Computed values

compound; symmetry; case; method; remark; result; expt.
monoclinic La3NOS2; C2/m; [100]–[010] shear strain: +1.5%; PBE0; -; calculated minimum vertical band gap 3.647 eV; -
rhombohedral BiSbIn2O6; R3; -; GGA-PBEsol; doubtful; c 14.65 angstrom; -
tetragonal Pd5TlAs; P4/mmm; lattice parameters set to CdPd5As values; HSE06 hybrid DFT; -; frequency of the lowest Γ-point optical mode (negative values denote imaginary frequencies) 81.84 cm^-1; -
TaMoNiAl; F-43m; -; GGA-PBEsol; without LO-TO splitting; highest phonon wavenumber at q = 0 (without LO–TO splitting) 300 cm^-1; -
trigonal ZnHgCd2Se4; P3m1; -; PET-MAD-S 1.6+D3(BJ) (machine-learned potential); -; "Voigt–Reuss–Hill shear modulus 16.71 GPa; Young's modulus E in the Hill approximation 45.31 GPa; elastic tensor component C11 73.31 GPa; elastic tensor component C12 42.02 GPa; elastic tensor component C13 37.29 GPa; elastic tensor component C33 92.73 GPa"; -
tetragonal NbSrNO2; P4mm; -; GGA-PBEsol; doubtful: two programs disagree under PBEsol; average linear CTE at room temperature -1.232 ppm/°C; -
tetragonal WV3; P4/mmm; -; HSE06 hybrid DFT; -; "electronic DOS in a window of about ±0.2 eV centered on the Fermi energy 1.053 states/eV per atom; average band velocity magnitude at E_F 5.140 10⁵ m/s"; -
LiGaS2; I-42d; -; rSCAN; -; direction-averaged hole mass m_h (harmonic mean) 0.625 m₀; -
rhombohedral Tl2PbSe2O8; R-3m; -; r2SCAN meta-GGA; -; calculated band-gap energy 4.02 eV; -
Hf2Te3Se; Cm; -; rVV10; -; "electronic DOS in a window of about ±0.4 eV centered on the Fermi energy 0.239 states/eV per atom; mixing energy relative to HfSe2 and HfTe2 in the P-3m1 structure 6.654 meV per atom"; -
trigonal GaCdInF6; P312; +3.6% isotropic strain within the (0001) plane; r2SCAN meta-GGA; -; "total energy per atom referenced to zero strain 12.02 meV per atom; mean in-plane stress (negative in compression) 3.245 GPa"; -
tetragonal TiSiO4; I-4m2; lattice parameters set to TiGeO4 values; HSE06 hybrid DFT; -; calculated band-gap energy 3.67 eV; -
cubic NbKF6; Fm-3m; -; SevenNet-0 (machine-learned potential); -; V/N 24.8 Å³ per atom; NbKF6 (P-4c2): volume = 16.85 Å³/atom (diffraction)
Sr2GeO4; P21/m; -; r2SCAN meta-GGA; -; total energy with respect to the P21/c structure 70.35 meV per atom; -
In3AlN3As; Pm; -; GGA-PBEsol; -; ΔH_f -0.10 eV/atom; -
monoclinic ordered Ge0.8Sn0.2; C2/m; -; r2SCAN meta-GGA; -; ΔH_f 0.03 eV/atom; -
tetragonal ReNa3O4; I-42m; -; MACE-MPA-0 (machine-learned potential); -; ΔH_f -1.74 eV/atom; -
trigonal ZnHgCdSe3; P3m1; -; Stillinger-Weber (force field); -; "Voigt–Reuss–Hill shear modulus 25.54 GPa; Young's modulus E in the Hill approximation 66.72 GPa; elastic tensor component C11 100.8 GPa; elastic tensor component C12 42.33 GPa; elastic tensor component C13 35.89 GPa; elastic tensor component C33 89.19 GPa"; -
tetragonal MgRb2I4; I4/mmm; -; r2SCAN meta-GGA; -; "lattice constant a 5.817 angstrom; c 18.23 angstrom; calculated density 3.785 g/cm3; mean nearest-neighbour distance 3.127 angstrom; mean nearest-neighbour distance of I 2.917 angstrom"; -
tetragonal Zn2La3Ba; P4mm; -; PET-OMat-S (machine-learned potential); -; bulk elastic modulus 25 GPa; -
Cs2HgPbS4; C2; -; GGA-PBEsol; doubtful; static dielectric constant 13.9; -
cubic AuScGe; F-43m; uniaxial strain ∥ [111]: +1.6%; PET-OMAD-S (machine-learned potential); -; V/N 20.0 Å³ per atom; unstrained AuScGe (P63mc): volume = 18.34 Å³/atom (diffraction)
MgZnHgO3; P2/m; +2% uniaxial strain along [001], other dimensions held; GGA-PBEsol; without LO-TO splitting; highest phonon wavenumber at q = 0 (without LO–TO splitting) 647 cm^-1; -
Rh2CdZn3; Cmmm; -; GGA-PBEsol; -; bulk elastic modulus 152 GPa; -
cubic GaZr4N3; Pm-3m; -; MACE-MPA-0 (machine-learned potential); -; ΔH_f -1.01 eV/atom; -
orthorhombic Al6P5As; C222; +2.4% [010] uniaxial strain, lateral dimensions fixed; WC; -; calculated band-gap energy 1.32 eV; -
Ti4C3N; P4/mmm; -; r2SCAN meta-GGA; -; V/N 10.0 Å³ per atom; -
orthorhombic FeMnB2; Imm2; -; r2SCAN meta-GGA; -; ΔH_f -0.03 eV/atom; -
zinc-blende ZnS; F-43m; +1% isotropic strain within the (110) plane; LDA+U; -; "total energy per atom referenced to zero strain 1.610 meV per atom; mean in-plane stress (negative in compression) 1.636 GPa"; -
trigonal Cd2MgF6; P-31m; -; r2SCAN meta-GGA; -; direction-averaged hole mass m_h (harmonic mean) 1.874 m₀; -
orthorhombic Ni2FeMn3Ge2; Fmmm; -; MACE-MPA-0 (machine-learned potential); -; "v_t (polycrystal) 2.843 km s⁻¹; Debye temperature from elastic constants 408.0 K"; -
orthorhombic ZnMg5O6; Amm2; -; GGA-PBEsol; -; calculated band-gap energy 2.07 eV; -